{"formula": "Al1 Ba2 Ga1", "sg": "R3m, No. 160", "case": "biaxial ε∥ = +1.5%, (0001) plane", "xc": "PET-OMat-S (machine-learned potential)", "remark": "without LO-TO splitting", "highest Γ-point phonon frequency [cm⁻¹]": 248}
{"formula": "tetragonal germanium dioxide", "measured": "highest zone-centre phonon 873 cm⁻¹ (rutile-type, 300 K, micro-Raman spectroscopy)", "xc": "r²SCAN", "remark": "without LO-TO splitting", "highest Γ-point phonon frequency [cm⁻¹]": 855}